First-principles data

| formula | symmetry | system | functional | PBEsol equilibrium volume [Å^3/atom] | energy of formation ΔE_f (GGA-PBEsol) [eV atom⁻¹] | experimental value |
|---|---|---|---|---|---|---|
| orthorhombic platinum silicide | Pnma, No. 62 | compare: elements | DFT (PBEsol) | 14.89 | -0.734 | volume = 14.95 Å³/atom (diffraction), formation enthalpy = -120 kJ/mol (298.15 K) |